Computed values

formula	symmetry	theory	Debye temperature [K]	experimental value
rock-salt titanium mononitride	-	HSE06+D3	1005	Debye temperature = 636 K (rock-salt (B1))
hcp Co	P63/mmc	r²SCAN0	479	Debye temperature = 385 K (hexagonal, mean value)
BaFe₂Se₃	Pnma	r²SCANh	204	Debye temperature = 435 K (powder, from Debye-model fit to temperature dependence of 57Fe centre shift, Mössbauer centre shift)
PtHg	P4/mmm	PBE0	199	PtHg (tetragonal, P4/mmm): Debye temperature = 206 K (from recoil-free fraction, in two-phase PtHg/Hg2Pt sample, 199Hg Mössbauer spectroscopy)
CrB-type niobium monoboride	-	HSE06+D3	823	Debye temperature = 566 K (0 K)
FeSi2	Cmce	PBE0	785	Debye temperature = 613 K (calorimetric)
chalcopyrite copper indium sulfide	I-42d	B3LYP	292	Debye temperature = 264 K (bulk)
molybdenum	Im-3m	HSEsol	504	Debye temperature = 380 K (bcc, 298 K)
alpha-Zn3P2	P42/nmc	PBE0	364	Debye temperature = 320 K (tetragonal)
rubidium-intercalated graphite (RbC₈)	-	HSE06	758	Debye temperature = 361.9 K (calorimetric, low-temperature calorimetry)
pyrochlore neodymium zirconate	-	r²SCAN0	548	Debye temperature = 514 K (pyrochlore, powder, calorimetric, heat capacity)
beta-GaS	P63/mmc	PBE0	206	Debye temperature = 215 K (hexagonal)